Computed values

We ran r2SCAN+U on Sr₃LaMn₂Ti₂O₁₂ in P1 and found that its maximum integrated spin magnetization within an atomic sphere is 3.17 μB. When 1T-NbTe₂ is calculated with r2SCAN+rVV10, the maximum integrated spin magnetization within an atomic sphere is 0.21 μB. When RbTl₂UTe₄ in P2/m is calculated with r2SCAN+rVV10, the maximum integrated spin magnetization within an atomic sphere is 2.12 μB. When Cs₂RbCrH₆ in Fm-3m is calculated with r²SCAN, the maximum integrated spin magnetization within an atomic sphere is 2.19 μB. We ran r2SCAN+U on NiSeO₃ in Pnma and found that its maximum integrated spin magnetization within an atomic sphere is 1.71 μB, its average spin splitting in the highest 1 eV of occupied states is 0.022 eV, its mean spin-splitting energy over the first 1 eV of the unoccupied bands is 0.013 eV and its stabilization energy of the best altermagnetic state over the best competing magnetic state is 3.1 meV per magnetic atom. As measured, NiSeO3 (Pnma) has an ordered moment of 2.11 μB (for Ni, 2.3 K, neutron powder diffraction). When RbMnCl₂F in P4/mmm is calculated with r2SCAN+U, the maximum integrated spin magnetization within an atomic sphere is 4.15 μB. We ran r²SCAN on Ag₂V₂O₇ in C2/m and found that its maximum integrated spin magnetization within an atomic sphere is 0.31 μB. When LaCo₂Ni in R3m is calculated with r²SCAN, the maximum integrated spin magnetization within an atomic sphere is 1.86 μB. When MgZn2Ti3O8 in C2/m is calculated with r2SCAN+U, the maximum integrated spin magnetization within an atomic sphere is 0.61 μB and the stabilization energy of the best altermagnetic state over the best competing magnetic state is -19 meV per magnetic atom. When Sr₃CaMn₂O₅S₂ in I-4m2 is calculated with r²SCAN, the maximum integrated spin magnetization within an atomic sphere is 3.05 μB and the stabilization energy of the best altermagnetic state over the best competing magnetic state is -24 meV per magnetic atom. When Sc₅CoGa₂ in Pbam is calculated with r²SCAN, the maximum integrated spin magnetization within an atomic sphere is 1.34 μB, the average spin splitting in the highest 1 eV of occupied states is 0.037 eV, the mean spin-splitting energy over the first 1 eV of the unoccupied bands is 0.028 eV, the largest transport spin polarization is 27 % and the stabilization energy of the best altermagnetic state over the best competing magnetic state is 1.1 meV per magnetic atom. When EuZrS3 in Pnma is calculated with r²SCAN, the maximum integrated spin magnetization within an atomic sphere is 6.72 μB and the stabilization energy of the best altermagnetic state over the best competing magnetic state is -3.6 meV per magnetic atom. When KLiCoO₃ in Cmcm is calculated with r2SCAN+U, the maximum integrated spin magnetization within an atomic sphere is 2.09 μB. We ran r2SCAN+U on Sr3CrTi2O9 in C2/m and found that its maximum integrated spin magnetization within an atomic sphere is 1.64 μB. We ran r²SCAN on Ti₁₂CuGa₃ in P4/mmm and found that its maximum integrated spin magnetization within an atomic sphere is 0.79 μB. When UWB₄ in Cmmm is calculated with r²SCAN, the maximum integrated spin magnetization within an atomic sphere is 1.58 μB. We ran r²SCAN on Na₈Cu₅O₁₀ in Cm and found that its maximum integrated spin magnetization within an atomic sphere is 0.60 μB. When Rh2CrIn in I4/mmm is calculated with r²SCAN, the maximum integrated spin magnetization within an atomic sphere is 3.06 μB. We ran r2SCAN+rVV10 on RaLa₂MnS₅ in I4/mcm and found that its maximum integrated spin magnetization within an atomic sphere is 3.99 μB. When NiAu₂AlO₆ in C2/c is calculated with r2SCAN+U, the maximum integrated spin magnetization within an atomic sphere is 0.99 μB. When güggenite (Cu₂MgO₃) is calculated with r²SCAN, the maximum integrated spin magnetization within an atomic sphere is 0.56 μB and the stabilization energy of the best altermagnetic state over the best competing magnetic state is -116 meV per magnetic atom. Experiment gives it an ordered moment of 0.32 μB (for Cu). When Li₃Cr₃SiO₈ in R-3m is calculated with r2SCAN+U, the maximum integrated spin magnetization within an atomic sphere is 2.42 μB. We ran r2SCAN+rVV10 on C10H8ClMnN3O2 in P-1 and found that its maximum integrated spin magnetization within an atomic sphere is 4.20 μB. We ran r²SCAN on MnIr₅ in Amm2 and found that its maximum integrated spin magnetization within an atomic sphere is 3.45 μB.